Mg₄Ag₂Au₄InGa (P2/m, #10) by PET-OMat-S (machine-learned potential) (remark: without LO-TO splitting) => highest zone-center phonon 249 cm-1
W₂MoNi intermetallic (Fm3̄m, #225) by EAM (force field) => longitudinal speed of sound in a polycrystal 5.376 km/s, transverse speed of sound in a polycrystal 2.795 km/s, elastic Debye temperature 377.8 K
Kr (P6₃/mmc, #194), at 8 GPa by r2SCAN+rVV10 => calculated smallest direct gap 8.675 eV [experiment: Kr (solid, Fm-3m) at ambient pressure: band gap 11.7 eV]
CaScSn₆ intermetallic (P4/mmm, #123) by PET-OMat-S (machine-learned potential) => volume 26.1 Å³/atom
Mn₂FePb₃ intermetallic (Cmmm, #65), constrained to the Mn₂FeSn₃ lattice by PBEsol+DMFT => largest lasting moment of a d shell in the paramagnet 2.518 μB, largest instantaneous moment of a d shell 2.928 μB
NbPt₅Zn₂ intermetallic (I4/mmm, #139), biaxially strained by -3% in the (001) plane by MS-PBEl => density of states within about 0.2 eV of the Fermi level 0.359 states/eV per atom
beryllium mercury sulfide BeHg₃S₄ (P4̄3m, #215) by TASK => hole mass (harmonic mean over directions) 0.901 m_e
lead zirconium oxide PbZrO₃ (Amm2, #38), under uniaxial strain of -1.5% in the [001] direction by DFT-PBEsol => hole mass (harmonic mean over directions) 0.567 m_e, energy relative to the unstrained cell 1.422 meV/atom, uniaxial stress, positive in tension -2.114 GPa
CaZrSO₆ (P312, #149) by DFT-r2SCAN => shear modulus (Hill average) 55.04 GPa, Young's modulus (Hill average) 143.1 GPa, elastic constant C11 281.5 GPa, elastic constant C12 152.8 GPa, elastic constant C13 52.32 GPa
rubidium copper chromium chloride Rb₂CuCrCl₆ (P3̄m1, #164), magnetic configuration: parallel by DFT-PBEsol => magnetic moment 0.30 μB/atom
Hf₂MnCo₃ intermetallic (R3̄m, #166), biaxially strained by -1% in the (0001) plane by PET-OMat-S (machine-learned potential) => volume 13.6 Å³/atom
HfSiO₄ (I4₁/amd, #141), under uniaxial strain of +0.5% in the [001] direction by DFT-PBEsol => volume 10.9 Å³/atom [experiment: unstrained HfSiO4 (I41/amd): volume 10.73 Å³/atom (diffraction)]
Sc₂S₂Te (Immm, #71), biaxially strained by +1.5% in the (001) plane by DFT-HSE06 => volume 25.6 Å³/atom
CdGePAs (C2) by DFT-HSE06 => density 5.066 g/cm³, mean distance to the nearest neighbour 2.428 Å
LuFeSi (P4/nmm) by DFT-PBEsol => density 8.868 g/cm³, mean distance to the nearest neighbour 2.462 Å, lattice constant a 3.946 Å, lattice constant c 6.228 Å, shortest distance from Fe to another atom 2.296 Å
Ta₂NbMo₅ intermetallic (I4/mmm, #139) by PET-MAD-S 1.6 (machine-learned potential) => shear modulus (Hill average) 82.77 GPa, Young's modulus (Hill average) 214.0 GPa, elastic constant C11 277.0 GPa, elastic constant C12 134.7 GPa, elastic constant C13 105.4 GPa, elastic constant C33 305.1 GPa